{"compound": "Sc2OS2", "space_group": "P4/nmm", "method": "HSE06+D3(BJ)", "formation energy from the elements [eV atom⁻¹]": -2.74}
{"compound": "HgSr2PAs", "space_group": "Cmc21", "method": "mBEEF", "computed energy gap [eV]": 0.65}
{"compound": "keatite (silicon dioxide)", "system": "under uniaxial strain of +1.5% in the [001] direction", "experimental value": "unstrained SiO2 (phase not stated): band gap 9.0 eV (300 K)", "method": "DD-PBE0", "computed energy gap [eV]": 10.16}
{"compound": "Al6Ni2Co3Rh", "space_group": "I4/mmm", "method": "r2SCAN", "density of states within about 0.4 eV of the Fermi energy [states/eV per atom]": 0.271, "near-EF spin polarization [%]": 17.09, "largest single-site spin moment (m_max) [μ_B]": 1.109}
{"compound": "Pt6TiNb", "space_group": "P4/mmm", "method": "r2SCAN", "formation energy from the elements [eV atom⁻¹]": -0.75}
{"compound": "A15 PtMo3", "space_group": "Pm-3n", "system": "biaxial ε∥ = +2%, (001) plane", "experimental value": "unstrained PtMo3 (Pm-3n): volume 15.50 Å³/atom (diffraction)", "method": "PBEsol", "V/N [Å³ per atom]": 15.6}
{"compound": "GaTi2Mg", "space_group": "I-4m2", "method": "MACE-MPA-0 (machine-learned potential)", "stiffness matrix element C44 [GPa]": 47.63, "VRH Poisson's ratio": 0.334}
{"compound": "PtPd2Te3Se3", "space_group": "P3m1", "method": "r2SCAN", "unit-cell parameter a [Å]": 3.921, "cell length c [Å]": 15.42, "volumetric mass density [g/cm3]": 8.312, "nearest-neighbor distance averaged over all atoms [Å]": 2.614}